Calculated properties

optB88-vdW run on C3S8 (P-1), at 3 GPa finished: cell volume per atom = 18.0 A^3/atom [measured: C3S8 (P-1) at ambient pressure: volume = 20.98 Å³/atom (diffraction)]
r2SCAN run on HfGa2-type Al₂Ti, at 15 GPa finished: cell volume per atom = 14.1 A^3/atom [measured: Al2Ti (Cmmm) at ambient pressure: volume = 16.09 Å³/atom (diffraction)]
r2SCAN run on AlCuMgSe₃ (Cm, monoclinic) finished: cell volume per atom = 23.1 A^3/atom
GFN1-xTB (tight binding) run on tetradymite-type Bi₂SeTe₂, +0.75% uniaxial strain along [1-100] finished: cell volume per atom = 28.5 A^3/atom